DFT results

Within PBE0, PbGePAs (space group No. 160) (P = 8 GPa) (remark: doubtful: the run may have ended in a false, metastable or unconverged electronic or spin state) is found to have a calculated energy gap of 0.00 eV.
Within HSE06@PBE, α-quartz germanium(IV) oxide is found to have a calculated energy gap of 5.29 eV. Experiment gives it a band gap of 6.6 eV (hexagonal, quartz type).
Within WC, 4H-Ge (space group P63/mmc) (+2.25% shear strain between [1-100] and [0001]) is found to have a calculated energy gap of 0.00 eV.
Sn2SiGe3 (space group No. 156) ((0001) biaxial strain, ε = +0.75%) was studied in r²SCAN, where its calculated energy gap equals 0.00 eV.
Within GGA-PBE, ordered Si1.5Ge0.5C (space group No. 8) ((001) biaxial strain, ε = -0.8%) is found to have a calculated energy gap of 0.00 eV.
cadmoselite (cadmium(II) selenide) ((0001) biaxial strain, ε = -1.2%) was studied in r²SCAN, where its calculated energy gap equals 1.07 eV. In experiments on unstrained CdSe (hexagonal, P63mc), the band gap is 1.75 eV.
AsTaO4 (space group No. 65) (Cmmm symmetry prior to relaxation) was studied in GW (G0W0 from PBE), where its calculated energy gap equals 1.89 eV.
lanthanum aluminium oxide (space group No. 140) was studied in LDA (VWN), where its calculated energy gap equals 3.47 eV. As measured, LaAlO3 (rhombohedral perovskite, R-3c) has a band gap of 5.5 eV (single crystal, 300 K, VUV optical absorption).
Within HSE06@PBE, ordered Hf0.5Zr0.5Se2 (space group No. 12) ((100) biaxial strain, ε = +1%) (remark: doubtful: the step to a band edge, which was taken from another method's bands, may not hold here) is found to have a calculated energy gap of 0.95 eV.
Within r²SCAN, zirconium(IV) oxide (space group No. 29) is found to have a calculated energy gap of 4.40 eV. In experiments on ZrO2 (phase not stated), the band gap is 5.8 eV (gate oxide).
ordered W0.75Mo0.25Se1.25Te0.75 (space group No. 6) was studied in r²SCAN, where its calculated energy gap equals 0.81 eV.
Pd5NiTe6 (space group No. 164) (ε = -2.25% along [0001], all other strain components zero) was studied in WC, where its calculated energy gap equals 0.00 eV.